formula & space group & system & experiment & method & average volume per atom [Å³/atom] \\
\hline
ordered Cd0.5Zn0.5S & #156 & under biaxial strain of -1% in the (0001) plane & - & DFT (PBEsol) & 21.6 \\
TaTi3 & #225 & - & - & DFT (PBE) & 17.4 \\
BePb2S2Se & #156 & - & - & DFT (PBE) & 27.5 \\
Pb2Se3Sn4Te3 & #10 & under biaxial strain of -2.4% in the (001) plane & - & DFT-LDA & 27.8 \\
AlGa2Mn2 & #65 & - & - & MACE-MPA-0 (machine-learned potential) & 14.2 \\
PdNi & R-3m & -2% biaxial strain in the (0001) plane & - & DFT-LDA & 12.1 \\
Ti3Mo3C2N4 & P3m1 & - & - & DFT (PBE) & 10.2 \\
chalcopyrite AgAlS2 & - & - & volume 20.80 Å³/atom (diffraction) & WC & 20.8 \\